First-principles data

We ran r2SCAN+D3(BJ) on trigonal AgP2S6Sc (space group P-31c, no. 163) and found that its cell length a is 6.151 Å and its c-axis length is 12.83 Å. Experiment gives it a = 6.174, c = 12.897 Å (diffraction).

We ran r2SCAN meta-GGA on Mg substituting for Si (site 2 of 4) in CSi7 (space group P-4m2) (1 in 28) and found that its cell length a is 3.628 Å, its c-axis length is 10.68 Å, its ⟨dNN⟩ (dopant site, 4-fold coordination) is 2.548 Å and its lattice volume change on a per-atom basis is 1.212 %.